CsAlO2 (C2/c) / HSE06 / computed direct band gap: 5.44 eV
KLi<sub>8</sub>CuCo<sub>5</sub>Si<sub>5</sub>O<sub>20</sub> (Pc, No. 7) / r2SCAN+U / computed direct band gap: 1.52 eV
SmTe<sub>2</sub>I (Cmcm, No. 63) / HSE06 (remark: 4f levels left out) / computed direct band gap: 1.03 eV
SrB2O3F2 (P21/c) / HSE06 / computed direct band gap: 9.67 eV / computed band gap with SOC: 9.12 eV
BaGa<sub>2</sub>Te<sub>4</sub> (I422, No. 97) / HSE06 / computed direct band gap: 1.58 eV / ρ<sub>calc</sub>: 5.24 g/cc / decomposition energy ΔE<sub>d</sub> (compound minus competing phases): 9 meV atom⁻¹
AgTaF<sub>8</sub> (P-1, No. 2) / HSE06 / computed direct band gap: 1.86 eV / computed band gap with SOC: 1.85 eV
K<sub>2</sub>MgO<sub>2</sub> (Ibam, No. 72) / HSE06 / computed direct band gap: 4.55 eV / ρ<sub>calc</sub>: 2.63 g/cc / decomposition energy ΔE<sub>d</sub> (compound minus competing phases): 1 meV atom⁻¹
Cd2Hf3S8 (P4332) / HSE06 / computed direct band gap: 1.78 eV
Ta<sub>2</sub>WO<sub>8</sub> (Cmmm, No. 65) / r2SCAN / computed direct band gap: 1.75 eV
Ga(NH3)(NH2)F2 (Aem2) / HSE06 / computed direct band gap: 5.62 eV
ScHf2ZrN5 (Cmcm) / r2SCAN / computed direct band gap: 0.52 eV
RhTaO<sub>4</sub> (Cmm2, No. 35) / HSE06 / computed direct band gap: 1.80 eV / computed band gap with SOC: 1.80 eV
MgRu(SO<sub>4</sub>)<sub>2</sub> (C2/m, No. 12) / HSE06 / computed direct band gap: 3.49 eV / computed band gap with SOC: 3.45 eV / ρ<sub>calc</sub>: 3.92 g/cc / decomposition energy ΔE<sub>d</sub> (compound minus competing phases): 50 meV atom⁻¹
LiAgAlBS<sub>4</sub> (I-4, No. 82) / HSE06 / computed direct band gap: 3.92 eV
BP (boron phosphide) (P6<sub>3</sub>mc, No. 186) / HSE06 / computed direct band gap: 3.82 eV; vs lab value: BP (F-43m): smallest direct gap 4.25 eV (film, photo- and electroreflectance)
RbBiO3 (C2/m) / HSE06 / computed direct band gap: 2.63 eV
GaCr2RhO6 (Pna21) / HSE06 / computed direct band gap: 3.47 eV / ρ<sub>calc</sub>: 6.02 g/cc / decomposition energy ΔE<sub>d</sub> (compound minus competing phases): 51 meV atom⁻¹
Ba<sub>4</sub>Sn<sub>3</sub>O<sub>10</sub> (I4/mmm, No. 139) / HSE06 / computed direct band gap: 3.50 eV / computed band gap with SOC: 3.22 eV / ρ<sub>calc</sub>: 6.96 g/cc / decomposition energy ΔE<sub>d</sub> (compound minus competing phases): 0 meV atom⁻¹
Tl<sub>2</sub>BaLa<sub>2</sub>O<sub>7</sub> (P4<sub>2</sub>/mnm, No. 136) / HSE06 / computed direct band gap: 1.48 eV / computed band gap with SOC: 1.45 eV
Sr<sub>4</sub>GeTe<sub>2</sub> (I-42d, No. 122) / r2SCAN / computed direct band gap: 1.35 eV / computed band gap with SOC: 1.25 eV
ZnBeF<sub>4</sub> (zinc tetrafluoroberyllate) (Cmcm, No. 63) / HSE06 / computed direct band gap: 7.98 eV
Zn<sub>2</sub>Ga<sub>2</sub>S<sub>5</sub> (P1, No. 1) / HSE06 / computed direct band gap: 2.84 eV / computed band gap with SOC: 2.80 eV
Si<sub>2</sub>HCl (P3m1, No. 156) / HSE06 / computed direct band gap: 2.64 eV
perovskite lanthanum scandate / HSE06 / computed direct band gap: 5.86 eV; vs lab value: band gap 6.0 eV (onset of optical conductivity)
ZnTe (zinc telluride) (P6<sub>3</sub>mc, No. 186) / HSE06 / computed direct band gap: 2.32 eV; vs lab value: ZnTe (F-43m): band gap 2.39 eV (2 K)
HfSn<sub>2</sub>O<sub>6</sub> (Pmma, No. 51) / HSE06 / computed direct band gap: 3.20 eV / computed band gap with SOC: 3.20 eV / ρ<sub>calc</sub>: 7.73 g/cc / decomposition energy ΔE<sub>d</sub> (compound minus competing phases): 14 meV atom⁻¹
PbTiSnO<sub>6</sub> (P-1, No. 2) / HSE06 / computed direct band gap: 3.11 eV
GdNb<sub>2</sub>O<sub>6</sub> (P-1, No. 2) / HSE06 / computed direct band gap: 1.42 eV / computed band gap with SOC: 1.42 eV
SrPr<sub>2</sub>Sc<sub>2</sub>O<sub>7</sub> (P2<sub>1</sub>, No. 4) / HSE06 (remark: 4f levels left out) / computed direct band gap: 5.64 eV
Ba2SrWO6 (C2/m) / HSE06 / computed direct band gap: 4.45 eV / computed band gap with SOC: 4.30 eV
Zn(OH)F (Pnma) / HSE06 / computed direct band gap: 4.87 eV
MgIn<sub>2</sub>SiN<sub>4</sub> (Pmn2<sub>1</sub>, No. 31) / HSE06 / computed direct band gap: 2.88 eV / computed band gap with SOC: 2.67 eV / ρ<sub>calc</sub>: 5.45 g/cc / decomposition energy ΔE<sub>d</sub> (compound minus competing phases): 65 meV atom⁻¹